Calculated properties

Within r²SCAN, RaNiO3 (P63/mmc) (temperature: 300) is found to have a lattice thermal conductivity along c at 300 K by the Boltzmann equation in r2SCAN of 57.18 W/(m K). Within r²SCAN, LuYN2 (R-3m) (temperature: 300) is found to have a lattice thermal conductivity along c at 300 K by the Boltzmann equation in r2SCAN of 13.38 W/(m K). Within r²SCAN, ZnB2S4 (I-4, #82) (temperature: 300) is found to have a lattice thermal conductivity along c at 300 K by the Boltzmann equation in r2SCAN of 18.67 W/(m K). Within r²SCAN, Ta2BeSiO8 (I-4m2, #119) (temperature: 300) is found to have a lattice thermal conductivity along c at 300 K by the Boltzmann equation in r2SCAN of 12.55 W/(m K). ordered Hg0.5Cd0.5SnP2 (I-4, #82) (temperature: 300) was studied in r2SCAN+rVV10, where its lattice thermal conductivity along c at 300 K by the Boltzmann equation in r2SCAN equals 4.47 W/(m K). body-centered tetragonal ZnO (temperature: 300) was studied in r²SCAN, where its lattice thermal conductivity along c at 300 K by the Boltzmann equation in r2SCAN equals 28.39 W/(m K). As measured, ZnO (P63mc) has a thermal conductivity of 55 W/(m K) (along c, 295 K, time-domain thermoreflectance). CaAs2O6 (P-31m) (temperature: 300) was studied in r²SCAN, where its lattice thermal conductivity along c at 300 K by the Boltzmann equation in r2SCAN equals 7.80 W/(m K). Li2Ta2TeSe3 (P3m1) (temperature: 300) was studied in r²SCAN, where its lattice thermal conductivity along c at 300 K by the Boltzmann equation in r2SCAN equals 1.31 W/(m K). Within r2SCAN+rVV10, CuAuGaAlTe4 (I-4) (temperature: 300) is found to have a lattice thermal conductivity along c at 300 K by the Boltzmann equation in r2SCAN of 1.26 W/(m K). Within r2SCAN+rVV10, BaSe2 (C2/c) (temperature: 300) is found to have a lattice thermal conductivity along c at 300 K by the Boltzmann equation in r2SCAN of 1.89 W/(m K). La2Si2As2P3H (P21, #4) (temperature: 300) was studied in r²SCAN, where its lattice thermal conductivity along c at 300 K by the Boltzmann equation in r2SCAN equals 2.32 W/(m K). Within r2SCAN+rVV10, ordered BeTe0.5Se0.5 (P-4m2, #115) (temperature: 300) is found to have a lattice thermal conductivity along c at 300 K by the Boltzmann equation in r2SCAN of 41.29 W/(m K).